DFT results

[r2SCAN meta-GGA] tetragonal K₂TeO₄ (space group I4/mmm): mean atomic volume = 14.8 Å3/atom [experiment: K2TeO4 (Pnma): volume = 18.52 Å³/atom (diffraction)]
[HISS] tetragonal tantalum silicide (Ta₂Si) (space group I4/mcm), +1.2% strain applied along the [100] axis: computed bandgap = 0.00 eV [experiment: unstrained Ta2Si (I4/mcm): band gap = 0 eV (metallic, no gap)]